Task: estimate the r²SCAN result for ordered Mo<sub>3</sub>Al<sub>0.5</sub>In<sub>0.5</sub> (space group Pm-3, no. 200) (in the unit cell of Nb<sub>6</sub>AlIn).
Answer: average DOS within approximately ±0.2 eV of the Fermi level 0.621 states/eV per atom

Q: What does GGA-PBEsol give for NiMnP (space group P-62m)?
A: The average DOS within approximately ±0.2 eV of the Fermi level is 0.612 states/eV per atom, the spin polarization ratio near the Fermi energy is -65.32 % and the max. atomic spin moment m<sub>s</sub> is 2.255 μ_B.

Q: What does GGA-PBEsol give for AgIrPt<sub>2</sub> (space group C2/m, no. 12) (in the unit cell of Ru<sub>2</sub>IrAg)?
A: The average DOS within approximately ±0.2 eV of the Fermi level is 1.277 states/eV per atom, the mean carrier speed at the Fermi energy is 2.938 10⁵ m/s, the orientationally averaged unscreened plasma frequency is 5.424 eV and the ⟨ρλ⟩ (orientational average) is 6.626 10⁻¹⁶ Ω m².

Task: estimate the PET-OMAD-S (machine-learned potential) result for BeLa2Sb2Te (space group P-6m2) (at 3 GPa).
Answer: volume per atom 35 Å^3/atom

Q: What does PET-OMAD-S (machine-learned potential) give for an atomically thin sheet of AsSbSeTe<sub>2</sub>?
A: The formation energy is -0.1 eV atom⁻¹.

Q: What does LDA give for Ga3PAsSb (space group Cm) (remark: doubtful: the gap is so narrow that the bands may be inverted)?
A: The hole eff. mass (directional harmonic avg.) is 0.061 m0.

Q: What does GGA-PBEsol give for AuPd4In3 (space group P-6m2) (at 5 GPa)?
A: The volume per atom is 17 Å^3/atom.

Q: What does r²SCAN give for Ni<sub>3</sub>Pd (space group P4/mmm, no. 123)?
A: The average DOS within approximately ±0.2 eV of the Fermi level is 1.343 states/eV per atom, the spin polarization ratio near the Fermi energy is -75.41 % and the max. atomic spin moment m<sub>s</sub> is 0.919 μ_B.

Q: What does MACE-MPA-0 (machine-learned potential) give for TiFe2Pd (space group P4mm) (remark: without LO-TO splitting)?
A: The highest phonon wavenumber at q = 0 (without LO–TO splitting) is 221 cm^-1.

Task: estimate the PBE+U result for KFeV2O7 (space group P2/c).
Answer: net spin moment 0.0 μB per atom

Q: What does GGA-PBE give for Ruddlesden-Popper Zr<sub>2</sub>Ba<sub>3</sub>S<sub>7</sub> (space group I4/mmm, no. 139) (biaxially strained by -0.8% in the (001) plane)?
A: The strain perpendicular to the (001) plane is 0.478 %.

Q: What does PET-OMat-S (machine-learned potential) give for ordered Ba<sub>0.5</sub>Sr<sub>0.5</sub>TiO<sub>3</sub> (space group Pmm2, no. 25)?
A: The total energy with respect to the Imm2-ordered phase is -2.649 meV per atom.

Task: estimate the TASK result for ordered ZnTe<sub>0.5</sub>S<sub>0.25</sub>Se<sub>0.25</sub> (space group Amm2, no. 38) (pressurized to 4 GPa).
Answer: conduction-band effective mass 0.23 m0

Q: What does GGA-PBEsol give for WCuBa<sub>2</sub>O<sub>6</sub> (space group I4/mmm, no. 139)?
A: The calculated density is 7.751 g/cm3, the mean nearest-neighbor separation is 2.101 Å, the lattice parameter a is 5.524 Å, the c is 8.678 Å and the ⟨d<sub>NN</sub>⟩ (Cu site, 6-fold coordination) is 2.122 Å.

Task: estimate the GGA-PBEsol result for ordered Sn<sub>0.25</sub>Si<sub>0.75</sub> (space group Cm, no. 8) (in the unit cell of GeSi<sub>3</sub>).
Answer: mean nearest-neighbor separation 2.330 Å and ⟨d<sub>NN</sub>⟩ (Sn site, 4-fold coordination) 2.508 Å

Q: What does SCAN give for PdTe2 (space group P-3m1) (at 6 GPa)?
A: The volume per atom is 22 Å^3/atom.
In experiments on PdTe2 (P-3m1) at ambient pressure, the volume is 23.90 Å³/atom (113 K, diffraction).

Task: estimate the rigid-ion Morse (force field) result for zinc monoxide (ZnO) (biaxially strained by +1.5% in the (11-20) plane).
Answer: total energy per atom referenced to zero strain 2.743 meV per atom and average in-plane stress (σ<sub>xx</sub> + σ<sub>yy</sub>)/2 (tensile > 0) 2.612 GPa

Task: estimate the r²SCAN result for VTi<sub>2</sub>Na<sub>6</sub>F<sub>18</sub> (space group P-3m1, no. 164).
Answer: max. atomic spin moment m<sub>s</sub> 0.970 μ_B

Q: What does SevenNet-l3i5 (machine-learned potential) give for zinc tin trioxide (ZnSnO<sub>3</sub>) (space group R32, no. 155)?
A: The elastic constant C<sub>44</sub> is 45.07 GPa, the Hill-averaged Poisson ratio is 0.355, the polycrystalline longitudinal sound velocity is 5.777 km s⁻¹, the shear sound speed (polycrystalline) is 2.742 km s⁻¹ and the Debye temperature from elastic wave velocities is 402.1 K.

Task: estimate the PBE+D3(BJ) result for In4Te2SeS (space group P3m1) (-1.5% biaxial strain in the (0001) plane).
Answer: total energy per atom referenced to zero strain 3.335 meV per atom and average in-plane stress (σ<sub>xx</sub> + σ<sub>yy</sub>)/2 (tensile > 0) -1.035 GPa

Q: What does GGA-PBE give for HgPbCs<sub>2</sub>Br<sub>6</sub> (space group P4/mmm, no. 123) (pressurized to 3 GPa)?
A: The lattice parameter a is 5.662 Å, the c is 11.14 Å, the calculated density is 5.361 g/cm3, the mean nearest-neighbor separation is 2.996 Å, the shortest center-to-vertex distance in the Pb coordination polyhedron is 2.831 Å and the largest Pb–ligand distance in the first coordination shell is 2.882 Å.

Q: What does GGA-PBEsol give for Ni<sub>4</sub>Co<sub>2</sub>FeMn (space group Pmm2, no. 25) (-1% [100] uniaxial strain)?
A: The average DOS within approximately ±0.2 eV of the Fermi level is 1.007 states/eV per atom, the spin polarization ratio near the Fermi energy is -28.56 % and the max. atomic spin moment m<sub>s</sub> is 3.079 μ_B.

Q: What does rigid-ion Morse (force field) give for Cu2O (space group Pn-3m) (+2.4% biaxial strain in the (111) plane, other dimensions held) (remark: without LO-TO splitting)?
A: The highest phonon wavenumber at q = 0 (without LO–TO splitting) is 615 cm^-1.
As measured, unstrained Cu2O (cuprite, Pn-3m) has a highest zone-centre phonon of 605 cm⁻¹ (single crystal, infrared reflectance with Kramers-Kronig transformation).

Task: estimate the GGA-PBEsol result for GaAlSb2 (space group R3m).
Answer: elastic constant C<sub>33</sub> 103.5 GPa, elastic constant C<sub>44</sub> 26.36 GPa, Hill-averaged Poisson ratio 0.262, calculated Vickers hardness (empirical relation) 4.504 GPa, polycrystalline longitudinal sound velocity 4.357 km s⁻¹ and shear sound speed (polycrystalline) 2.473 km s⁻¹
In the lab, Al0.5Ga0.5Sb (alloy, F-43m) shows a Knoop hardness of 335 kgf/mm² (polycrystal).

Task: estimate the MACE-MPA-0 (machine-learned potential) result for MgLi<sub>7</sub> (space group P-6m2, no. 187) (remark: without LO-TO splitting).
Answer: highest phonon wavenumber at q = 0 (without LO–TO splitting) 321 cm^-1

Q: What does r²SCAN give for ordered InP<sub>0.5</sub>As<sub>0.5</sub> (space group P3m1, no. 156)?
A: The Hill shear modulus is 31.50 GPa, the E<sub>VRH</sub> is 80.99 GPa, the elastic constant C<sub>11</sub> is 111.8 GPa, the elastic constant C<sub>12</sub> is 42.06 GPa and the elastic constant C<sub>13</sub> is 34.74 GPa.

Q: What does EAM (force field) give for B11 CuTi (biaxially strained by +1.5% in the (001) plane)?
A: The volume per atom is 15 Å^3/atom.
When unstrained CuTi (P4/nmm) is measured, the volume is 14.22 Å³/atom (diffraction).

Q: What does GGA-PBE give for ordered CsSn<sub>0.5</sub>Ge<sub>0.5</sub>I<sub>3</sub> (space group P4/mmm, no. 123) (pressurized to 1.5 GPa)?
A: The volume per atom is 43 Å^3/atom.

Q: What does LDA give for ordered PbTi<sub>0.5</sub>Hf<sub>0.5</sub>O<sub>3</sub> (space group P4/mmm, no. 123)?
A: The formation energy is -2.9 eV atom⁻¹.

Q: What does LDA give for MoWTa (space group Fmm2, no. 42)?
A: The lattice parameter a is 3.162 Å, the cell length b is 4.510 Å, the c is 13.36 Å, the calculated density is 16.06 g/cm3, the mean nearest-neighbor separation is 2.702 Å and the shortest center-to-vertex distance in the W coordination polyhedron is 2.679 Å.

Q: What does r2SCAN+rVV10 give for ordered GeSe<sub>0.75</sub>Te<sub>0.25</sub> (space group Pm, no. 6) (biaxially strained by -2% in the (001) plane)?
A: The total energy per atom referenced to zero strain is 6.398 meV per atom and the average in-plane stress (σ<sub>xx</sub> + σ<sub>yy</sub>)/2 (tensile > 0) is -2.075 GPa.

Q: What does LDA give for MgNaP (space group P6<sub>3</sub>mc, no. 186) ((0001) plane strained biaxially by +2.25%, remaining dimensions unchanged) (remark: doubtful)?
A: The relative permittivity ε<sub>r</sub> (electronic contribution, averaged over directions) is 7.618 and the zero-frequency electronic refractive index (directional average) is 2.760.